Simulation summary

* InB3NP3 (space group Pm), at 6 GPa: GFN1-xTB (tight binding) volume 13 Å³ per atom
* Lu$_{3}$AlO$_{6}$ (space group Cmc2$_{1}$, No. 36), +3.6% equibiaxial strain in (100): PBEsol mean electron effective mass 0.35 electron masses
* ordered Zn$_{0.5}$Cd$_{0.5}$Se$_{2}$ (space group P2$_{1}$/c, No. 14): PBEsol formation energy -0.3 eV per atom
* Te$_{3}$As$_{4}$ (space group R$\bar{3}$m, No. 166), +1.2% equibiaxial strain in (0001): r2SCAN+D3(BJ) energy relative to the unstrained cell 2.278 meV/atom, mean in-plane stress, positive in tension 1.196 GPa
* Ir$_{3}$RuO$_{8}$ (space group Immm, No. 71), ε_[100] = +2%, uniaxial: PBEsol volume 11 Å³ per atom
* Mg5S4Te (space group I-4): HSE06 calculated smallest direct gap 3.886 eV
* ScGeBiTe4, sheet: HSE06 (remark: doubtful) electron affinity 4.9 eV
* ErTlS$_{2}$ (space group R$\bar{3}$m, No. 166): HSE06 volume 26 Å³ per atom [experiment: volume 25.43 Å³/atom (diffraction)]
* TaNi$_{7}$ (space group Fm$\bar{3}$m, No. 225), ε_[110] = -3%, uniaxial: r2SCAN-L (remark: doubtful) spin polarisation near the Fermi level -48.23 %, largest spin moment on one atom 0.738 μB
* BaLaCuS$_{2}$Se (space group Cmcm, No. 63), +3% equibiaxial strain in (100): BLYP calculated smallest direct gap 1.315 eV
* Fe$_{3}$Ir$_{3}$Co$_{8}$ (space group Cmmm, No. 65), +3% [010] uniaxial strain, lateral dimensions fixed: PBEsol calculated band gap 0.0 eV
* WCoFe6 (space group Fmmm): HSE06 (remark: doubtful: it relaxed to a cell whose proportions differ from the given one's by over 8%) formation energy 0.2 eV per atom
* CaLiAs (space group P$\bar{6}$m2, No. 187): PBEsol elastic constant C33 100.5 GPa, elastic constant C44 17.03 GPa, Poisson's ratio (Hill average) 0.234, longitudinal speed of sound in a polycrystal 5.096 km/s, transverse speed of sound in a polycrystal 3.003 km/s, elastic Debye temperature 359.5 K
* MoAu$_{4}$ (space group C2/m, No. 12): EAM (force field) volume 17 Å³ per atom
* ScPt$_{2}$Hg (space group P4/mmm, No. 123): LAK formation energy -0.6 eV per atom
* La2WO6 (space group Pmn21): TASK mean electron effective mass 1.81 electron masses
* Al6C3N2 (space group R-3m), at 3 GPa: r2SCAN change in volume -1.620 %
* L12 Fe$_{3}$Pt (space group Pm$\bar{3}$m, No. 221), ε_[110] = +3%, uniaxial: PBEsol net magnetic moment 2.1 μB per atom [experiment: unstrained Fe3Pt (Cu3Au (L1_2) type, ordered, Pm-3m): saturation moment per atom 2.2 μB (extrapolated to 0 K, magnetization)]
* Nb$_{5}$Pd (space group P4/mmm, No. 123): LDA density of states within about 0.2 eV of the Fermi level 1.101 states/eV per atom
* FeCo6Pt7 (space group C2/m), +3% biaxial strain in the (001) plane: PBEsol lattice constant a 8.499 Å, lattice constant b 3.874 Å, lattice constant c 11.53 Å, density 15.69 g/cm³, mean distance to the nearest neighbour 2.589 Å, shortest distance from Co to its first shell of neighbours 2.586 Å
* Sc$_{3}$Au$_{2}$Zn$_{2}$In$_{2}$ (space group Cm, No. 8): SevenNet-0 (machine-learned potential) (remark: without LO-TO splitting) highest zone-center phonon frequency 191 cm⁻¹
* Mn$_{5}$Fe$_{4}$Ni (space group P4/mmm, No. 123): WC net magnetic moment 1.6 μB per atom
* Ti$_{3}$MoCo$_{2}$Si$_{3}$ (space group Amm2, No. 38): HSE06 formation energy -0.6 eV per atom
* BaInVF$_{6}$ (space group P3m1, No. 156), all spins aligned parallel: r2SCAN net magnetic moment 0.2 μB per atom
* ordered Sr$_{0.25}$Ca$_{0.75}$Mg (space group P4/mmm, No. 123): PET-OMat-S (machine-learned potential) bulk modulus 22 GPa
* TaP (space group I41md), -1% uniaxial strain along [001]: LDA energy relative to the unstrained cell 1.265 meV/atom, uniaxial stress, positive in tension -2.413 GPa
* Hf3SeTe5 (space group P3m1): mBEEF (remark: doubtful: it includes the strain energy of another functional's geometry) formation energy -0.9 eV per atom
* AgAuS (space group Ima2, No. 46), ordered, space group P1, 50% unlike pairs: r2SCAN+D3(BJ) volume 22 Å³ per atom
* Mo$_{2}$WCo$_{3}$AlGe$_{2}$ (space group Pm, No. 6): optPBE-vdW (remark: doubtful: it includes the strain energy of another functional's geometry) formation energy 0.0 eV per atom
* WCo$_{5}$ (space group Cmmm, No. 65), (001)-plane biaxial strain: +2.4%, cell clamped out of plane: r2SCAN density of states within about 0.2 eV of the Fermi level 0.900 states/eV per atom, spin polarisation near the Fermi level -44.53 %, largest spin moment on one atom 1.675 μB
* RuAu$_{2}$O$_{2}$F$_{4}$ (space group C2/m, No. 12): r2SCAN (remark: doubtful: it relaxed to a cell whose proportions differ from the given one's by over 8%) hole mass (harmonic mean over directions) 1.673 m_e, median energy of the optical transitions 1.629 eV
* Ba$_{2}$IrCuGa$_{4}$ (space group Amm2, No. 38), fixed Ba$_{2}$IrCuAl$_{4}$ cell: SOGGA density of states within about 0.2 eV of the Fermi level 0.573 states/eV per atom